Benchmark for K2Mn(SO4)F3 (Pbcn)

Volume. Calculations give 14.99 Å³/atom with r²SCAN+U. Experiment gives 15.02 Å³/atom (diffraction).

Density. Calculations give 2.88 g/cm³ with r²SCAN+U. Experiment gives 2.87 g/cm³ (single crystal, X-ray density).